| Crystal | Symmetry | System | Theory | Remark | Result | experiment |
|---|---|---|---|---|---|---|
| Sn₉Si₃O₁₆ | #21 | +3% isotropic strain within the (001) plane | PET-MAD-S 1.6 (machine-learned potential) | - | energy difference ΔE with respect to the unstrained lattice 12.19 meV per atom; average in-plane stress (tensile positive) 4.321 GPa | - |
| calcite-type FeCO₃ | - | +1.6% isotropic strain within the (0001) plane | PBEsol | - | magnetic moment per atom 0.8 Bohr magnetons per atom | - |
| fluorite-type LuH2 | Fm-3m | - | r²SCAN | - | lattice parameter along the a axis 4.993 Å; mass per unit volume 9.445 g cm⁻³; average distance from each atom to its closest neighbor 2.162 Å | a = 5.036 Å (face-centred cubic (fluorite type), powder, X-ray diffraction refinement), density 9.22 g/cm³ (fluorite) |
| Ni₂Li₃SbO₆ | #12 | keeping the Li₃Zn₂SbO₆ lattice | LDA | - | largest local magnetic moment (spin contribution) 1.483 Bohr magnetons | unstrained Ni2Li3SbO6 (C2/m): ordered moment 1.62 μB (for Ni, low-temperature neutron powder diffraction) |
| trigonal Se | - | +2.4% isotropic strain within the (0001) plane | LDA | - | atomic volume 24 Å³ per atom | unstrained Se (P3121): volume 26.10 Å³/atom (diffraction) |
| GaIn₂YN₄ | #139 | - | PBEsol | - | mass per unit volume 7.483 g cm⁻³; average distance from each atom to its closest neighbor 2.157 Å; lattice parameter along the a axis 4.723 Å; length of lattice vector c 8.841 Å; mean In-site bond distance (CN = 6) 2.316 Å | - |
| rutile MgF₂ | #136 | uniaxially strained by -0.8% along [110] | PBE | without LO-TO splitting | highest Γ-point phonon frequency 499 cm-1 | unstrained MgF2 (rutile, P42/mnm): highest zone-centre phonon 511.2 cm⁻¹ (single crystal, 300 K, Raman spectroscopy) |
| TaZr₃Te₈ | #10 | - | PBE+D3(BJ) | - | ΔE_f -0.7 eV per atom | - |